First-principles data

When TaMo2Se6 (Cm) (-2.4% biaxial strain in the (001) plane) is calculated with OFR2, the density of states N(E) averaged over approximately E_F ± 0.2 eV is 0.437 states/eV per atom. When Lu3O (#193) ((10-10) plane strained biaxially by +1.6%) is calculated with HSE, the density of states N(E) averaged over approximately E_F ± 0.2 eV is 0.616 states/eV per atom, the E_strain is 4.687 meV atom⁻¹ and the ⟨σ_∥⟩ (tension positive) is 2.130 GPa. When NiCuCoTi (#216) is calculated with LDA, the density of states N(E) averaged over approximately E_F ± 0.2 eV is 0.869 states/eV per atom and the average electron speed at the Fermi level is 2.118 10⁵ m/s. We ran MN15-L on Au2InSb (#123) (uniaxially strained by +1% along [100]) and found that its density of states N(E) averaged over approximately E_F ± 0.2 eV is 0.410 states/eV per atom and its average electron speed at the Fermi level is 10.45 10⁵ m/s. We ran HISS on Mo2Co2Nb3 (#166) and found that its density of states N(E) averaged over approximately E_F ± 0.2 eV is 0.612 states/eV per atom, its near-E_F spin polarization is 12.06 % and its max. atomic spin moment m_s is 2.030 μ_B. When NiCo (#51) (at a pressure of 20 GPa) is calculated with GGA-PBEsol, the density of states N(E) averaged over approximately E_F ± 0.2 eV is 0.972 states/eV per atom, the average electron speed at the Fermi level is 2.772 10⁵ m/s, the near-E_F spin polarization is -70.22 %, the arithmetic mean of the Voigt and Reuss shear moduli is 138.2 GPa, the E_Hill is 363.7 GPa and the max. atomic spin moment m_s is 1.671 μ_B. Experimentally, NiCo (alloy, Fm-3m) at ambient pressure has an ordered moment of 1.8 μB (for Co, neutron diffuse scattering). Experimentally, NiCo (fcc, Fm-3m) at ambient pressure has a shear modulus of 69.6 GPa and a Young's modulus of 183.4 GPa (tensile test). We ran r²SCAN on Co2Cu4Al (C2/m) (-3% biaxial strain in the (001) plane) and found that its density of states N(E) averaged over approximately E_F ± 0.2 eV is 0.629 states/eV per atom, its near-E_F spin polarization is -53.07 % and its max. atomic spin moment m_s is 1.495 μ_B. When SnCuNa2Cl6 (#146) (at a pressure of 2 GPa) is calculated with r2SCAN-L, the density of states N(E) averaged over approximately E_F ± 0.2 eV is 0.213 states/eV per atom. When Al4Co5 (#139) (-4.5% equibiaxial strain in (001), other strain components zero) is calculated with GGA-PBEsol, the density of states N(E) averaged over approximately E_F ± 0.2 eV is 1.104 states/eV per atom, the near-E_F spin polarization is -32.28 %, the max. atomic spin moment m_s is 0.386 μ_B, the magnetocrystalline anisotropy energy (positive for an easy axis) is -0.018 meV atom⁻¹, the K_u is -0.270 MJ/m³ and the orbital magnetic moment of the most magnetic element is 0.020 μ_B. We ran LDA on Bi2ZnO6 (#5) and found that its density of states N(E) averaged over approximately E_F ± 0.2 eV is 0.192 states/eV per atom. When PtFe3 (#123) is calculated with OFR2, the density of states N(E) averaged over approximately E_F ± 0.2 eV is 0.876 states/eV per atom, the near-E_F spin polarization is -68.26 % and the max. atomic spin moment m_s is 2.873 μ_B. In experiments on PtFe3 (ordered fcc, Pm-3m), the ordered moment is 2.7 μB (for Fe). We ran LDA on MnPd2Sb (Fm-3m) (on the lattice of MnNi2Sb) and found that its density of states N(E) averaged over approximately E_F ± 0.2 eV is 0.464 states/eV per atom, its average electron speed at the Fermi level is 5.561 10⁵ m/s, its near-E_F spin polarization is -20.14 % and its max. atomic spin moment m_s is 3.346 μ_B. We ran LDA on PbSiGe2 (#25) ((001) plane strained biaxially by -0.75%) and found that its density of states N(E) averaged over approximately E_F ± 0.2 eV is 0.127 states/eV per atom. We ran r2SCAN+rVV10 on CuIr2Zr2 (#15) and found that its density of states N(E) averaged over approximately E_F ± 0.2 eV is 0.794 states/eV per atom. We ran LAK on Al3Zr2Hf2 (#191) ((0001) plane strained biaxially by +1%) and found that its density of states N(E) averaged over approximately E_F ± 0.2 eV is 0.409 states/eV per atom. We ran GGA-PBEsol on MgLa2TaO6 (R-3) (-3% biaxial strain in the (11-20) plane) and found that its density of states N(E) averaged over approximately E_F ± 0.2 eV is 0.376 states/eV per atom, its E_strain is 21.33 meV atom⁻¹ and its ⟨σ_∥⟩ (tension positive) is -9.529 GPa.